Calculated properties

Formula; Symmetry; System; Method; Remark; Result; experiment
monoclinic SnPb2STe2; #8; -; PBE; doubtful: it includes the strain energy of another functional's geometry; energy of formation -0.37 eV per atom; -
orthorhombic ordered CdS0.2Se0.8; #44; -; PBE+D3(BJ); -; mean electron mass 0.08 electron masses; -
orthorhombic FeNi3; #59; -; PBE; -; net moment 1.16 μB per atom; FeNi3 (Cu3Au type, Pm-3m): saturation moment per atom 1.2 μB (0 K, ordered state)
Sn2Si3C4Ge; Cm; neutral Ge-on-Si antisite (site 2 of 3), 30-atom cell, from the pure elements; PBEsol; doubtful: it includes the strain energy of another functional's geometry; defect formation energy 0.99 eV; -
trigonal Ta2W2S3Te3Se2; #156; -; LDA; doubtful: it includes the strain energy of another functional's geometry; energy of mixing from W2Ta2S3Se5 and W2Ta2S3Te5 in the P3m1 structure 9.682 meV/atom; -
trigonal CuCdMg2Ca2S6; #157; -; rev-vdW-DF2; doubtful: it includes the strain energy of another functional's geometry; energy of mixing from CaMgCuS3 and CaMgCdS3 in the P-62m structure 1.044 meV/atom; -
low quartz (SiO2); -; (0001) slab, 12.7 Å thick layer; HSE06+D3(BJ); -; ionization potential 9.59 eV; SiO2 (amorphous): ionisation energy 9.4 eV
GeSiN2O; Cc; (010) surface, 5.7 Å film; PBEsol; -; calculated smallest direct gap 2.003 eV; -
monoclinic AlIn2PAs2; #8; neutral P-on-As antisite defect (P(As)) (next to 2 Al and 2 In), 36-atom supercell, elemental reference states; LDA; doubtful: it includes the strain energy of another functional's geometry; defect formation energy 0.05 eV; -
rhombohedral ordered Si0.5Ge0.25Sn0.25; #160; (11-20) slab, H-terminated 8.2 Å slab; PBE; -; ionization potential 4.64 eV; -
tetragonal ordered InSb0.25As0.75; #121; -; r2SCAN+SOC; doubtful: it includes the strain energy of another functional's geometry; energy of mixing from InSb and InAs in the I-4m2 structure 8.015 meV/atom; -
Ti7WC4; R3m; neutral C vacancy (next to 5 Ti and 1 W), 24-atom cell, from the pure elements; r²SCAN; -; defect formation energy 2.97 eV; -
monoclinic Mo2NbTaAs8; #8; -; PBEsol; -; energy of formation -0.43 eV per atom; -
tetragonal IrRu; #123; (110) slab, 11.4 Å thick layer; PBE; doubtful: it includes the strain energy of another functional's geometry; surface energy 3.06 J/m²; -
orthorhombic Ni2Ge; #62; (010) slab, 7.6 Å thick layer; PBEsol; -; calculated band gap 0.00 eV; -
monoclinic Nb3AsP2; #8; -; PBEsol; -; energy of formation -0.98 eV per atom; -
monoclinic MoTiS4; #8; freestanding sheet, 1 layer thick; PBE+D3(BJ); -; work function 6.11 eV; -
α-PbO2-type SnO2; Pbcn; (001) surface, 10.5 Å film; PW91; -; electron affinity 6.60 eV; SnO2 (P42/mnm): electron affinity 4.9 eV
orthorhombic NbTa2CN2; #38; (010) slab, 9.2 Å thick layer; PBE; -; surface energy 3.11 J/m²; -
CuPt-type In0.5Al0.5P; -; (11-20) slab, 4.0 Å thick layer; HSE06@PBE; -; calculated band gap 2.80 eV; In0.5Al0.5P (alloy, F-43m): smallest direct gap 2.69 eV (film, 5 K)
Th2S3-type Ti2O3; Pnma; (001) surface, 12.3 Å film; PBE; -; work function 3.45 eV; Ti2O3 (R-3c): work function 3.9 eV (single crystal, (10-12) face, UHV cleaved)
Hf4CN2; I4/mmm; -; WC; -; density of states within about 0.2 eV of the Fermi level 0.450 states/eV per atom; -
monoclinic MoTe2; #11; freestanding sheet, 1 layer thick; PET-OMat-S (machine-learned potential); doubtful: it includes the strain energy of another functional's geometry; energy of formation -0.26 eV per atom; -
triclinic BiPb4Hf4Sr4As; #1; -; PBE; -; calculated band gap 0.00 eV; -